DFT results

According to REBO (force field), a sheet of molybdenum disulphide (+1% uniaxial strain along a shortest lattice vector) has a lowest Γ-point phonon frequency excluding acoustic modes (imaginary reported as negative) of 282.1 cm^-1.
At the r²SCAN level, tetragonal Ba₃Zr₂O₇ in I4/mmm shows a cell volume per atom of 16 Å^3/atom.
According to LAK, cubic europium monoxide in Fm-3m (-0.5% uniaxial strain along [111]) has a cell volume per atom of 17 Å^3/atom. Experiment gives unstrained EuO (Fm-3m) a volume of 17.01 Å³/atom (diffraction).
At the SCAN level, tetragonal Li₂Au in I4/mcm shows a near-Fermi-level density of states (DOS, window half-width ≈ 0.2 eV) of 0.282 states/eV per atom.
At the r²SCAN level, monoclinic In₇P₄As₃ in Cm (+1.2% biaxial strain in the (001) plane) shows a theoretical band-gap energy of 0.5 eV.
At the GGA-PBEsol level, NbMoN2 in P-3m1 shows a near-Fermi-level density of states (DOS, window half-width ≈ 0.2 eV) of 0.383 states/eV per atom and a Fermi velocity averaged over the Fermi surface of 6.108 10⁵ m/s.
At the PET-OMAD-S (machine-learned potential) level, Sr10Ge3Si3 in F222 (+3% biaxial strain in the (100) plane) shows a cell volume per atom of 33 Å^3/atom.
According to PBEsol+D3(BJ), tetragonal CsKGe₂Cl₆ in P4/mmm (at 3 GPa) has a theoretical band-gap energy of 0.0 eV.
According to PET-OMAD-S (machine-learned potential), cubic cesium chloride in Pm-3m (-4.5% biaxial strain in the (110) plane) has a cell volume per atom of 32 Å^3/atom. Experiment gives unstrained CsCl (Pm-3m) a volume of 35.04 Å³/atom (diffraction).
At the LAK level, rocksalt zinc oxide in Fm-3m shows a cell volume per atom of 10 Å^3/atom. In the lab, ZnO (P63mc) shows a volume of 11.90 Å³/atom (293 K, diffraction).
At the DFT-LDA level, TlSe-type InGaSe2 in I4/mcm (remark: doubtful: it includes the strain energy of another functional's geometry) shows an E_f of -0.4 eV atom⁻¹.
According to GGA-PBE, tetragonal Pd₂Cu₃ in P4/mmm (+3.38% shear strain between [110] and [001]) (remark: doubtful) has a near-Fermi-level density of states (DOS, window half-width ≈ 0.2 eV) of 0.399 states/eV per atom.
At the GGA-PBE level, rhombohedral Li₂TaAsO₆ in R3 shows an incompressibility of 150 GPa.
According to CHGNet 0.3.0 (machine-learned potential), hexagonal ScAl₃C₃ in P6₃/mmc (-1% uniaxial strain along [0001]) (remark: without LO-TO splitting) has a highest-frequency Γ mode without LO–TO splitting of 675 cm^-1.
At the GGA-PBE level, monoclinic Au₂AsPO₈ in C2 (+1.5% biaxial strain in the (001) plane, other dimensions held) shows an average nearest-neighbor distance of 1.708 angstrom, a distance from arsenic to the closest atom in its first coordination shell of 1.734 angstrom and a d_max from As to its first coordination shell of 1.738 angstrom.
At the r²SCAN level, trigonal GePb₂ in P-3m1 (remark: doubtful: it includes the strain energy of another functional's geometry) shows an E_f of 0.2 eV atom⁻¹.
According to PET-OMAD-S (machine-learned potential), tetragonal SnV₂CGe₂ in I-4m2 (remark: doubtful: it relaxed to a cell whose proportions differ from the given one's by over 8%) has an E_f of 0.3 eV atom⁻¹.
At the SevenNet-l3i5 (machine-learned potential) level, monoclinic GeSiO₄ in C2 (+1.6% biaxial strain in the (001) plane) shows a ΔE vs. the undeformed cell of 1.741 meV per atom and a mean biaxial stress (tension positive) of 1.049 GPa.
According to WC, monoclinic CoFe in C2/m (+4.5% uniaxial strain along [010]) has a total magnetic moment per atom of 2.2 μB/atom. As measured, unstrained CoFe (ordered CsCl type, Pm-3m) has a saturation moment per atom of 2.5 μB (298 K, atomically ordered, approximate value).
According to GGA-PBEsol, orthorhombic HfTi₃O₈ in C222 (+1.5% uniaxial strain along [100]) has a conduction-band effective mass of 0.65 m0.
At the GGA-PBE level, trigonal NiAgAl₃ in P3m1 shows a lattice parameter a of 4.224 angstrom, a cell length c of 15.44 angstrom, a volumetric mass density of 5.170 g cm⁻³, an average nearest-neighbor distance of 2.468 angstrom, a distance from aluminum to the closest atom in its first coordination shell of 2.371 angstrom and a d_max from Al to its first coordination shell of 2.947 angstrom.
According to HSE06@PBE, tetragonal Cd₂ZnTe₃ in I-4m2 (at 2 GPa) has a theoretical band-gap energy of 1.8 eV.
At the DFT-LDA level, NiSi in Pmmn (-1.5% uniaxial strain along [100]) shows a cell volume per atom of 11 Å^3/atom. In experiments on unstrained NiSi (Pnma), the volume is 12.15 Å³/atom (diffraction).
According to GGA-PBE, trigonal MgCdZn₂O₄ in P3m1 (+2% biaxial strain in the (11-20) plane) has a directional harmonic mean hole mass ⟨1/m_h*⟩⁻¹ of 0.696 m0.
According to RPBE, orthorhombic Al₃AsSb₂ in Imm2 has a theoretical band-gap energy of 1.1 eV.
At the optB88-vdW level, SnSi4C3Ge2 in R3m shows an E_f of 0.1 eV atom⁻¹.
At the Tersoff (force field) level, 21R-silicon carbide shows a cell volume per atom of 10 Å^3/atom. Experimentally, SiC (P3m1) has a volume of 10.34 Å³/atom (diffraction).
According to GGA-PBE, In3NiSn in Cm has a volumetric mass density of 7.330 g cm⁻³, an average nearest-neighbor distance of 2.838 angstrom, a lattice parameter a of 5.859 angstrom, a unit-cell parameter b of 3.397 angstrom, a cell length c of 12.07 angstrom and a conventional unit-cell parameter β of 100.1 degrees.
According to PBE+D3(BJ), SnMoS4 in P-6m2 (at 1.5 GPa) has a lattice parameter a of 3.350 angstrom, a cell length c of 11.61 angstrom, a volumetric mass density of 5.043 g cm⁻³, an average nearest-neighbor distance of 2.493 angstrom and a mean Sn-site bond distance (CN = 6) of 2.539 angstrom.
According to GGA-PBEsol, monoclinic RuFeS₄ in P2/m (+0.5% biaxial strain in the (010) plane) has a lowest Γ-point phonon frequency excluding acoustic modes (imaginary reported as negative) of 181.3 cm^-1.
At the GW (G₀W₀@PBE) level, trigonal MgBrI in P3m1 (+1.6% uniaxial strain along [11-20]) shows a theoretical band-gap energy of 4.8 eV.
At the SevenNet-l3i5+D3(BJ) (machine-learned potential) level, LaLuNb2O8 in I-4 shows a second-order elastic constant C11 of 219.2 GPa, a second-order elastic constant C12 of 121.1 GPa, a second-order elastic constant C13 of 80.15 GPa, a second-order elastic constant C33 of 185.7 GPa and a second-order elastic constant C44 of 33.60 GPa.